formula; space group; case; method; result; lab value
(100)-oriented intermetallic TiW4 surface; #12; 6.5 Å thin film; EAM (force field); surface energy γ 3.18 J m-2; -
CuGaSeTe; #24; Sb_Se, substituted fraction x = 1/8; r2SCAN meta-GGA; "calculated largest spacing between adjacent energy levels near the Fermi level 0.406 eV; calculated energy separation between the highest filled and lowest empty states 0.000 eV"; CuGaSeTe (I-42d): band gap = 1.4 eV (film, optical transmittance and reflectance)
(100)-oriented C54 TiGe2 surface; #70; 3.7 Å thin film; SevenNet-0 (machine-learned potential); surface energy γ 1.05 J m-2; -
intermetallic CuRh; #123; -; MS2; calculated Eg 0.00 eV; -